Calculated properties

| Crystal | Symmetry | Case | Method | Remark | Highest phonon wavenumber at q = 0 (without LO–TO splitting) [1/cm] | experiment |
|---|---|---|---|---|---|---|
| TiN | Fm-3m | in the ZrN lattice | DFT (PBEsol) | without LO-TO splitting | 268 | - |
| niggliite (SnPt) | - | - | optB88-vdW | without LO-TO splitting | 171 | - |
| PtS2 | P-3m1 | +1.6% uniaxial strain along [1-100] | DFT-LDA | without LO-TO splitting | 336 | PtS2 (P-3m1): highest zone-centre phonon = 343 cm⁻¹ (film, Raman) |
| K2HgTiTe4 | I-42m | -1.5% biaxial strain in the (001) plane | DFT (PBE) | without LO-TO splitting | 253 | - |
| hexagonal ReB₂ | - | ε_[1-100] = -2%, uniaxial | PET-OMat-S (machine-learned potential) | without LO-TO splitting | 780 | - |
| ScYN2 | I41/amd | - | PET-OMAD-S (machine-learned potential) | without LO-TO splitting | 491 | - |
| Ni₃Si | Pm-3m | +2% equibiaxial strain in (001) | PET-OMat-S (machine-learned potential) | without LO-TO splitting | 314 | - |
| gamma AlTi | - | +2.4% (100) biaxial strain, out-of-plane dimension fixed | DFT (PBEsol) | without LO-TO splitting | 277 | - |